[SOGGA] KLiO in #216, fixed LiAgO cell: minimum optical phonon frequency ω_min at the Γ point (imaginary modes negative) = 271.2 cm^-1
[WC] HfZrRu2Bi2 in #115, fixed HfZrRu2Sb2 cell: theoretical energy gap = 0.0 eV
[DFT-r2SCAN] ordered AlP0.2Sb0.8 in #44: minimum optical phonon frequency ω_min at the Γ point (imaginary modes negative) = 59.28 cm^-1, Tr(κ_L)/3 at 300 K = 28.54 W/m·K, κ_l,avg (300 K, no isotope scattering) = 29.13 W/m·K
[DFT-r2SCAN] Co5Pd in #164, 5 GPa: minimum optical phonon frequency ω_min at the Γ point (imaginary modes negative) = 70.10 cm^-1
[r2SCAN+D3(BJ)] In2Ga2S3Se in #160: electron band mass = 0.18 m0
[DFT-PBEsol] MgAlIn2 in I-4m2, -1.5% biaxial strain in the (001) plane (remark: doubtful): ΔE vs. the undeformed cell = 2.805 meV atom⁻¹
[DFT-PBEsol] Fr5CuO2S in #123: bulk modulus = 22 GPa
[DFT-PBEsol] In3GaP2Sb2 in #8, 2 GPa (remark: without LO-TO splitting): highest-frequency Γ mode without LO–TO splitting = 330 cm^-1
[revTPSS] ordered Hf1.5Zr0.5In in #164 (remark: doubtful: it includes the strain energy of another functional's geometry): ΔE_mix vs. P63/mmc Zr2In and P63/mmc Hf2In = 1.191 meV atom⁻¹
[PET-MAD-S 1.6 (machine-learned potential)] AgZnGaSe3 in #8: minimum optical phonon frequency ω_min at the Γ point (imaginary modes negative) = 37.03 cm^-1, Tr(κ_L)/3 at 300 K = 2.376 W/m·K, κ_l,avg (300 K, no isotope scattering) = 2.398 W/m·K
[PET-OMAD-S (machine-learned potential)] MgSiO3 in R32 (remark: without LO-TO splitting): highest-frequency Γ mode without LO–TO splitting = 815 cm^-1; vs experimental value: MgSiO3 (R-3): highest zone-centre phonon 802 cm⁻¹ (powder, 293 K, Raman spectroscopy)
[DFT-PBEsol] MnPtBr6 in #148: electron band mass = 0.65 m0
[DFT-HSE06] MnCo5Pt2 in #139: theoretical energy gap = 0.0 eV
[DFT-PBEsol] Ba2FeSbO6 in #225 (remark: not the ground state): E_f = -2.1 eV atom⁻¹
[MACE-MPA-0 (machine-learned potential)] Ca2HfZrP4 in #10 (remark: without LO-TO splitting): highest-frequency Γ mode without LO–TO splitting = 314 cm^-1
[optB88-vdW] TiSnPtSe6 in #156: mean atomic volume = 24 Å3/atom
[DFT-r2SCAN] Ba2CdH6 in #164, fixed Ba2MgH6 cell: nearest-neighbor distance averaged over all atoms = 2.178 angstrom, average nearest-neighbor distance at the 6-coordinate Cd site = 2.016 angstrom
[DFT-HSE06] Y6WO12 in R-3, +2.4% uniaxial strain along [0001], other dimensions held: minimum optical phonon frequency ω_min at the Γ point (imaginary modes negative) = 108.6 cm^-1
[r2SCAN0] In4GaAlNP5 in #8 (remark: doubtful: the cell and its end members may not have kept one structure): ΔE_mix vs. Cm In5AlNP5 and Cm Ga5AlNP5 = 62.13 meV atom⁻¹
[MACE-MPA-0+D3(BJ) (machine-learned potential)] Lu2AlInO6 in #14: minimum optical phonon frequency ω_min at the Γ point (imaginary modes negative) = 74.46 cm^-1
[MACE-MPA-0 (machine-learned potential)] PbSn2ZnSe2S2 in Cm: isotropic shear modulus μ (Hill approximation) = 12.59 GPa, Young's modulus E in the Hill approximation = 32.42 GPa, highest phonon frequency at q = 0 for the cell used in the calculation = 248.5 cm^-1, ΔE_mix vs. Cm PbSn2ZnS4 and Cm PbSn2ZnSe4 = 3.016 meV atom⁻¹, ν_VRH = 0.287, polycrystalline longitudinal elastic wave velocity v_l = 2.768 km/s
[G0W0+BSE] TiZrO4 in Pmc21, on the lattice of TiGeO4: binding energy of the first direct exciton = 0.891 eV, optical gap (lowest bright exciton) = 4.394 eV, BSE refractive index at 589 nm = 2.186; vs experimental value: TiZrO4 (Pbcn): refractive index 2.2 (film, at 500 nm)
[DFT (LDA)] InGa2BAs2P2 in #8 (remark: doubtful: it includes the strain energy of another functional's geometry): E_f = -0.1 eV atom⁻¹
[DFT-HSE06] Rb4HCl2Br in #10, +1% [100] uniaxial strain, lateral dimensions fixed: theoretical energy gap = 4.4 eV